First-principles data

Within hybrid DFT (HSE06), monoclinic Ca2BiSbO6 (C2/m) (in the Ca2InSbO6 lattice) is found to have a mean NN distance of 2.026 angstrom and a mean bond length between the Bi site and its 6 nearest neighbours of 2.255 angstrom.

Within PET-OMat-S+D3(BJ) (machine-learned potential), monoclinic NaO (C2/m) is found to have a volume per atom of 13.6 Å³ per atom. In the lab, NaO (P-62m) shows a volume of 12.40 Å³/atom (diffraction).

tetragonal BaCaIn2Al2Te8 (P422) was studied in r2SCAN+D4, where its relative permittivity εr (electronic contribution, averaged over directions) equals 7.517 and its static refractive index n(0) averaged over directions equals 2.742.

Within MACE-MPA-0+D3(BJ) (machine-learned potential), trigonal Ga6Se5S (P3m1) (at 6 GPa) (remark: without LO-TO splitting) is found to have a highest-frequency Γ mode without LO–TO splitting of 336 cm^-1.

Within DFT (PBEsol), monoclinic Ga5N4Sb (Cm) (remark: without LO-TO splitting) is found to have a highest-frequency Γ mode without LO–TO splitting of 593 cm^-1.

Within hybrid DFT (HSE06), monoclinic CsRbK2I4 (P2/m) is found to have a theoretical Eg^dir of 4.796 eV.

orthorhombic Cs2AgTaSe4 (Fddd) (ε_[010] = -1%, uniaxial) was studied in DFT (PBEsol), where its softest optical mode frequency at q = 0 (negative if unstable) equals 14.16 cm^-1, its relative permittivity εr (electronic contribution, averaged over directions) equals 4.605 and its static refractive index n(0) averaged over directions equals 2.146.

Within rVV10, MgZnHgCl6 (Cm) is found to have a conduction-band effective mass of 0.47 m_e.

monoclinic Cs2H2SeS (Pm) was studied in PET-OMat-S+D3(BJ) (machine-learned potential), where its volume per atom equals 31.5 Å³ per atom.

8H-SiC (P63mc) (ε_[1-100] = -3%, uniaxial) was studied in DFT-LDA, where its theoretical Eg^dir equals 2.701 eV. In the lab, unstrained SiC (3C, F-43m) shows a smallest direct gap of 6.0 eV (298 K).

trigonal NaInGeF6 (P312) was studied in DFT (r2SCAN), where its density equals 3.548 g cm⁻³, its mean NN distance equals 1.968 angstrom, its unit cell dimension a equals 5.594 angstrom and its mean bond length between the Ge site and its 6 nearest neighbours equals 1.809 angstrom.

rhombohedral Ir3Au (R-3m) (ε_biax = +2% in the (0001) plane, all other strains zero) was studied in DFT (PBEsol), where its density of states N(E) averaged over approximately EF ± 0.2 eV equals 0.956 states/eV per atom, its mean carrier speed at the Fermi energy equals 5.057 10⁵ m/s, its strain energy equals 26.99 meV/atom and its mean biaxial stress (tension positive) equals 13.72 GPa.

Within DFT (r2SCAN), cubic antiperovskite Mg3NSb is found to have a density of 4.240 g cm⁻³, a mean NN distance of 2.350 angstrom, a unit cell dimension a of 4.340 angstrom and a mean bond length between the Sb site and its 12 nearest neighbours of 3.069 angstrom.

Within optB88-vdW, trigonal Pb3HgS2Te2 (P3m1) (remark: doubtful: the gap is so narrow that the bands may be crossed or inverted) is found to have a theoretical bandgap energy of 0.07 eV.

Si2SeS3 (P-3m1) was studied in HSE06+D3, where its Γ-point frequency of the computational cell's topmost phonon branch equals 570.3 cm^-1 and its excess enthalpy over a mechanical mixture of P-3m1 SiS2 and P-3m1 SiSe2 equals 12.00 meV/atom.

cubic RhNiCuIn (F-43m) was studied in DFT-LDA, where its density of states N(E) averaged over approximately EF ± 0.2 eV equals 0.319 states/eV per atom and its mean carrier speed at the Fermi energy equals 5.645 10⁵ m/s.